Al1 Li3 P2 (P4̄m2, no. 115) by LAK => calculated least direct gap 2.07 eV [measured: Al1 Li3 P2 (orthorhombic, Cmce): band gap 2.75 eV (approximate value)]
hollandite KIr₄O₈ (C2/m, no. 12) by DFT (r2SCAN) (remark: the magnetic order is undecided) => largest atomic moment 0.31 μB, magnetisation 0.00 T, size of the spin polarisation at Fermi level 0.0 %, lead of parallel spins over the best other order -3 meV per magnetic atom
Ge1 P1 S1 (P222₁, no. 17) by r²SCAN+D4 => energy of formation -0.22 eV per atom
ScNbGe (P-62m) by DFT (r2SCAN) => volume 18.9 Å³ per atom
Ba1 Br6 Te1 (R3̄, no. 148) by hybrid DFT (HSE06) => calculated band gap 2.36 eV
Cu2 Sb1 (Fm3̄m, no. 225) by r²SCAN+rVV10 => calculated band gap 0.00 eV [measured: Cu2 Sb1 (P4/nmm): band gap 0 eV (a metal, no gap)]
Ga1 Ge2 O5 (C2, no. 5) by DFT (r2SCAN) => calculated least direct gap 2.66 eV
As1 Ca2 Rh3 (R3̄m, no. 166) by DFT-PBEsol => logarithmic mean energy of the phonons that couple 14.8 meV, London penetration depth without defects 63 nm, coherence length without defects 1226 nm, product of λ and the phonons' mean square energy 108 meV²
H1 Mo1 O2 (R3m, no. 160) by r²SCAN+U => largest atomic moment 1.76 μB, magnetisation 0.00 T, lead of parallel spins over the best other order -27 meV per magnetic atom
Al2 As2 K2 O7 (Cm, no. 8) by r²SCAN+rVV10 => energy of formation -2.32 eV per atom
RbAgScF6 (I-4m2) by r²SCAN+rVV10 (remark: the magnetic order is undecided) => net moment 0.11 μB per atom
MgSb2O6 (P-31m) by hybrid DFT (HSE06) => volume 11.7 Å³ per atom [measured: MgSb2O6 (P42/mnm): volume 10.97 Å³/atom (diffraction)]
Ag1 As1 F6 (R3̄m, no. 166) by hybrid DFT (HSE06) => calculated least direct gap 4.82 eV
PaIrGe (Pnma) by DFT (r2SCAN) => energy of formation -0.91 eV per atom
Hf3 N1 Pt1 (P4/nmm, no. 129) by DFT (r2SCAN) => net moment 0.00 μB per atom
Ce1 Cs1 S2 (R3̄m, no. 166) by DFT (r2SCAN) => calculated band gap 0.80 eV